{"compound": "Zn3MgO4", "space_group": "Cm", "system": "ε_[001] = -1%, uniaxial", "measured": "Mg0.25Zn0.75O (alloy, wurtzite, P63mc): band gap = 3.8 eV (film, 300 K, optical absorption)", "method": "HSE06@PBE", "calculated E_g (direct) [eV]": 3.111}
{"compound": "SnAgNiSb", "space_group": "Pmn21", "method": "DFT (r2SCAN)", "remark": "doubtful: it includes the strain energy of another functional's geometry", "E_f [eV/atom]": 0.09}
{"compound": "Pb2SnGe3", "space_group": "I-4m2", "system": "ε_[100] = +4.5%, uniaxial", "method": "DFT-PBEsol", "electronic density of states near the Fermi level (within about 0.2 eV) [states/eV per atom]": 0.147, "energy difference ΔE with respect to the unstrained lattice [meV atom⁻¹]": 10.41, "uniaxial tensile stress (negative in compression) [GPa]": 2.465}
{"compound": "VWO5", "space_group": "I4mm", "method": "DFT (r2SCAN)", "remark": "doubtful", "net magnetic moment μ [μB/atom]": 0.14}
{"compound": "SnMgO2", "space_group": "Amm2", "method": "PBE+D3(BJ)", "directional harmonic mean hole mass ⟨1/m_h*⟩⁻¹ [m_0]": 0.619}
{"compound": "In3GaO6", "space_group": "Pm", "method": "DFT-PBEsol", "remark": "doubtful", "directional harmonic mean hole mass ⟨1/m_h*⟩⁻¹ [m_0]": 1.936}
{"compound": "orthorhombic PtSi", "space_group": "Pnma", "measured": "formation enthalpy = -120 kJ/mol (298.15 K)", "method": "AM05", "E_f [eV/atom]": -0.75}
{"compound": "NbWSe4", "space_group": "P-6m2", "system": "on the lattice of NbWS4", "method": "PBE+D3(BJ)", "calculated bandgap energy [eV]": 0.00}
{"compound": "Cu2ZnO3", "space_group": "P4/nmm", "method": "vdW-DF2", "remark": "doubtful: it includes the strain energy of another functional's geometry", "E_f [eV/atom]": -0.84}
{"compound": "Zr2La2O7", "space_group": "Fd-3m", "method": "SCAN", "remark": "doubtful", "directional harmonic mean hole mass ⟨1/m_h*⟩⁻¹ [m_0]": 0.832}
{"compound": "Ga3As2N", "system": "2D form, with the lattice vectors of Ga3P2N", "method": "HSE03", "VBM depth below vacuum [eV]": 4.93}
{"compound": "Li3Ge", "space_group": "Fm-3m", "method": "revPBE+SOC", "calculated bandgap energy [eV]": 0.00}
{"compound": "Ru2Co2Zn2SiGe", "space_group": "P-4m2", "system": "+4.5% shear strain between [100] and [001]", "method": "DFT-PBEsol", "energy difference ΔE with respect to the unstrained lattice [meV atom⁻¹]": 7.223, "tangential stress [GPa]": 4.327}
{"compound": "Sc2O3", "space_group": "C2/m", "system": "-1.2% uniaxial strain along [001]", "measured": "unstrained Sc2O3 (Ia-3): volume = 11.96 Å³/atom (diffraction)", "method": "rigid-ion Morse (force field)", "V/N [Å^3/atom]": 12.1}
{"compound": "AlGaIn4P6", "space_group": "P3m1", "method": "PET-OMAD-S (machine-learned potential)", "E_f [eV/atom]": -0.27}
{"compound": "NbCrCSi", "space_group": "R3m", "system": "ε_biax = -2% in the (0001) plane", "method": "PET-OMat-S (machine-learned potential)", "V/N [Å^3/atom]": 12.4}